First-principles data

| formula | space group | system | method | remark | result | experimental value |
|---|---|---|---|---|---|---|
| Rb2WClI2Br3 | Fmm2 | +0.5% uniaxial strain along [100] | DFT (r2SCAN) | - | largest Rb–ligand distance in the first coordination shell 3.899 Å | - |
| TiTa2CoAl8 | No. 25 | - | DFT (r2SCAN) | - | average volume per atom 15.1 Å3/atom | - |
| TaW2Ti4Nb2 | No. 12 | - | DFT (r2SCAN) | - | density 10.07 g/cc; average nearest-neighbor distance 2.735 Å; cell parameter a 13.36 Å; lattice parameter b 4.579 Å; cell length c 5.375 Å; lattice parameter β (conventional cell) 111.8 deg | - |
| Pb3SnSeTe2S | No. 25 | Pmm2 ordered phase, 62% dissimilar pairs | r2SCAN50 | doubtful: it includes the strain energy of another functional's geometry | energy relative to the Pmm2 ordering with 46% unlike pairs 0.817 meV per atom | - |
| SrMgSb | No. 139 | - | MACE-MPA-0 (machine-learned potential) | - | shear modulus (VRH average) 22.24 GPa; VRH Young's modulus 56.13 GPa; elastic modulus C11 64.18 GPa; elastic modulus C12 32.68 GPa; elastic modulus C13 19.72 GPa; elastic modulus C33 80.73 GPa | - |
| Ti3RuRh2 | P4/mmm | - | DFT (r2SCAN) | - | average volume per atom 14.7 Å3/atom | - |
| B2Br3I3 | Pm | at 4 GPa | rev-vdW-DF2 | - | theoretical minimum direct energy gap 2.332 eV | - |
| Ti3MoC4 | No. 166 | - | DFT-PBEsol | - | electronic density of states near the Fermi level (within about 0.2 eV) 0.290 states/eV per atom; shear modulus (VRH average) 207.1 GPa; VRH Young's modulus 502.6 GPa; elastic modulus C11 566.9 GPa; elastic modulus C12 141.7 GPa; elastic modulus C13 169.3 GPa | - |
| Sn7C7Si2 | No. 156 | - | DFT (r2SCAN) | - | density 5.844 g/cc; average nearest-neighbor distance 2.065 Å; cell parameter a 3.606 Å; cell length c 24.51 Å; ⟨d_NN⟩ (C site, 4-fold coordination) 2.125 Å | - |
| cubic perovskite strontium stannate | - | -1.5% (111) biaxial strain | AM05 | - | effective mass of electrons 0.21 mₑ | - |
| SO2 (sulfur dioxide) | No. 4 | - | rev-vdW-DF2 | - | theoretical electronic band gap 2.37 eV | - |
| YRu | No. 221 | - | DFT-PBEsol | - | electronic density of states near the Fermi level (within about 0.2 eV) 0.894 states/eV per atom; Fermi-surface average of v_F 5.428 10⁵ m/s; shear modulus (VRH average) 50.59 GPa; VRH Young's modulus 133.6 GPa; elastic modulus C11 219.5 GPa; elastic modulus C12 76.47 GPa | - |
| Sc5Sb | No. 65 | - | MS-PBEl | - | electronic density of states near the Fermi level (within about 0.2 eV) 1.504 states/eV per atom | - |
| ordered LaCuAl0.5Ga2.5 | No. 38 | uniaxial [001] strain of +2.4% | hybrid DFT (HSE06) | - | average volume per atom 19.4 Å3/atom | - |
| In2Ga4Te5Se | No. 8 | -3% (010) biaxial strain | PET-MAD-S 1.6+D3(BJ) (machine-learned potential) | - | average volume per atom 29.6 Å3/atom | - |
| Cs2AgCuTe2 | No. 187 | - | SevenNet-0 (machine-learned potential) | - | average volume per atom 37.3 Å3/atom | - |
| Hf2TaTiCr8 | No. 115 | - | hybrid DFT (HSE06) | - | electronic density of states near the Fermi level (within about 0.4 eV) 0.378 states/eV per atom | - |
| CsAuSe2 | No. 127 | at a pressure of 2 GPa | TASK | - | effective mass of electrons 0.62 mₑ | - |
| Al3InS4F4 | P3m1 | - | rVV10 | - | heat of formation -1.95 eV/atom | - |
| Lu2CCl2 | No. 166 | - | HSE06+D3(BJ) | - | theoretical minimum direct energy gap 1.878 eV | - |
| Li2CuCl3 | No. 139 | - | hybrid DFT (HSE06) | - | heat of formation -1.44 eV/atom | - |
| La4SnPbO10 | No. 10 | uniaxial [010] strain of +1.5% | PET-OMat-S (machine-learned potential) | - | strain energy 1.961 meV per atom; stress along the uniaxial loading direction (positive for tension) 2.980 GPa | - |
| Na2TlPSe4 | No. 121 | fixed Na2TlPS4 cell | DFT (r2SCAN) | - | orientationally averaged effective hole mass (harmonic average) 0.546 mₑ | - |
| VAg2 | No. 71 | - | BEEF-vdW | not the ground state; doubtful | average volume per atom 16.6 Å3/atom | - |
| YAuO2 | No. 194 | uniaxial [11-20] strain of -3% | DFT-PBEsol | without LO-TO splitting | ω_max(Γ) 687 cm⁻¹ | - |
| SnS2 (tin disulfide) | No. 166 | - | rev-vdW-DF2 | - | average volume per atom 23.0 Å3/atom | - |
| Hf4C2AsSe | No. 187 | -0.75% (0001) biaxial strain | DFT (r2SCAN) | - | out-of-plane strain normal to (0001) 0.494 % | - |
| BaLi2HfSe4 | I-42m | - | DFT (LDA) | - | orientationally averaged effective hole mass (harmonic average) 0.744 mₑ | - |
| Y2Cu4Pb5 | No. 139 | - | DFT (r2SCAN) | - | average volume per atom 22.7 Å3/atom | - |
| CdZn5Se4Te2 | P31m | +0.8% biaxial strain in the (0001) plane | PET-MAD-S 1.6+D3(BJ) (machine-learned potential) | - | average volume per atom 25.4 Å3/atom | - |
| NaLiZnS2 | No. 156 | -0.75% (0001) biaxial strain | rSCAN | - | theoretical electronic band gap 2.50 eV | unstrained NaLiZnS2 (alloy, P-3m1): band gap = 3.41 eV (UV-Vis transmission) |
| ClF5 (chlorine pentafluoride) | No. 36 | - | rev-vdW-DF2 | doubtful: two programs disagree under rev-vdW-DF2 | average volume per atom 14.6 Å3/atom | - |